WP [P-6m2] by PBEsol -> θ$_{D}$ from elastic constants 474.1 K [expt.: WP (Pnma): Debye temperature = 472 K (single crystal, calorimetric, low-temperature specific heat)]
Ti-Ir compound Ti$_{2}$Ir [I4/mmm] by BEEF-vdW -> θ$_{D}$ from elastic constants 410.3 K
ZrSi2C3 [Imm2] by PBEsol -> θ$_{D}$ from elastic constants 543.0 K
CsNaLi$_{2}$Te$_{2}$ (cesium sodium lithium telluride) [P4mm] by PBEsol -> θ$_{D}$ from elastic constants 141.8 K
YNbO$_{4}$ (yttrium niobium oxide) [Cmcm] by PBEsol -> θ$_{D}$ from elastic constants 345.8 K
Nb-Ni compound Nb$_{2}$Ni$_{3}$ [Immm] by PBEsol -> θ$_{D}$ from elastic constants 398.8 K
InSbV$_{2}$O$_{8}$ [P2] by PBEsol -> θ$_{D}$ from elastic constants 235.2 K
CsBr (cesium bromide) [R3m] by PET-OMAD-S (machine-learned potential) -> θ$_{D}$ from elastic constants 107.2 K [expt.: CsBr (CsCl type, Pm-3m): Debye temperature = 137.2 K (single crystal, 286 K, from elastic constants, Hill average of single-crystal constants, ultrasonic pulse)]